DFT (LDA) run on zinc silicon nitride (ZnSiN2) (space group R3m) finished: elastic constant C33 = 402.0 GPa, elastic constant C44 = 79.28 GPa
DFT-PBEsol run on Mn2P (space group P-62m), spins ferromagnetic finished: spin polarisation near the Fermi level = 40.97 %, largest spin moment on one atom = 2.547 μB [experiment: Mn2P (hexagonal, P-62m): ordered moment = 0.02 μB (for Mn, 4.2 K, Mn I site)]
DFT-PBE run on WTiS2Te2 (space group P-6m2) finished: net magnetic moment = 0.0 μB per atom
DFT-PBEsol run on WC-type molybdenum mononitride finished: lowest optical phonon at the zone centre (negative if imaginary) = 506.8 cm⁻¹
DFT-PBEsol run on CSi5N8 (space group F-43m) finished: static dielectric constant = 17
DFT-PBEsol run on SnSiO4 (space group P21), +3.6% shear strain between [100] and [010] finished: mean electron effective mass = 0.53 electron masses
PET-MAD-S 1.6 (machine-learned potential) run on WSbBr (space group P-6m2) (remark: doubtful: it includes the strain energy of another functional's geometry) finished: formation energy = 0.3 eV per atom
DFT-PBEsol run on YAgOTe (space group P3m1) finished: formation energy = -1.4 eV per atom
LAK run on Y2Sc2InN5 (space group R3m), -4.5% biaxial strain in the (11-20) plane finished: theoretical smallest direct gap = 1.738 eV
DFT (LDA) run on HfPd2Te4Se2 (space group P3m1), -1.6% (0001) biaxial strain finished: density of states within about 0.2 eV of the Fermi level = 0.487 states/eV per atom
DFT (LDA) run on Ga5InAs6 (space group P3m1) (remark: doubtful: it includes the strain energy of another functional's geometry) finished: formation energy = -0.3 eV per atom
DFT-r2SCAN run on Zr2SiGe (space group Pmn21), -1% biaxial strain in the (001) plane finished: density of states within about 0.2 eV of the Fermi level = 0.227 states/eV per atom
DFT-PBE run on Sr2LaRuO6 (space group R-3) finished: hole mass (harmonic mean over directions) = 3.701 m_e, largest spin moment on one atom = 1.563 μB
WC run on ordered W0.5Mo0.5Si2 (space group Cmmm) (remark: doubtful: it includes the strain energy of another functional's geometry) finished: formation energy = -0.5 eV per atom
DFT-r2SCAN run on MnO2 (space group P42nm), -1.5% biaxial strain in the (001) plane finished: lattice constant a = 4.326 Å, lattice constant c = 2.895 Å, density = 5.330 g/cm³, mean distance to the nearest neighbour = 1.862 Å, shortest distance from O to its first shell of neighbours = 1.862 Å, longest distance from O to its first shell of neighbours = 1.884 Å [experiment: unstrained MnO2 (pyrolusite, P42/mnm): density = 5.06 g/cm³ (from specific gravity)]
PW91 run on vanadium mononitride (VN) (space group P63mc) finished: density of states within about 0.2 eV of the Fermi level = 0.503 states/eV per atom, mean Fermi velocity = 2.224 10⁵ m/s, energy relative to the WC type structure = 365.6 meV/atom
DFT-PBE run on Ge2SiN4 (space group P21/m), +3% uniaxial strain along [001] finished: volume = 12 Å³ per atom
SCAN run on ordered Zr0.75Ti0.25S2 (space group Pmm2) finished: theoretical smallest direct gap = 0.914 eV
rev-vdW-DF2 run on Pb4S2SeTe (space group Pmm2), at p = 1 GPa finished: lattice constant a = 4.241 Å, lattice constant b = 4.472 Å, lattice constant c = 11.86 Å, density = 8.116 g/cm³, mean distance to the nearest neighbour = 2.826 Å, shortest distance from Te to its first shell of neighbours = 3.052 Å
DFT-r2SCAN run on MnPtGe (space group P63/mmc), non-spin-polarized (remark: doubtful: it includes the strain energy of another functional's geometry) finished: energy relative to the ferromagnetic start = 1852 meV per Mn atom
DFT-PBEsol run on β-HgS (space group F-43m) finished: volume = 26 Å³ per atom [experiment: volume = 25.05 Å³/atom (diffraction)]
rev-vdW-DF2 run on BaPd2Bi2 (space group P4/mmm) finished: volume = 29 Å³ per atom
PET-OMat-S (machine-learned potential) run on CdZn3STe3 (space group Pm) finished: lowest optical phonon at the zone centre (negative if imaginary) = 33.43 cm⁻¹
DFT-PBEsol run on Hg3S2Se (space group P-3m1), fixed Pb3S2Se cell finished: lowest optical phonon at the zone centre (negative if imaginary) = -164.5 cm⁻¹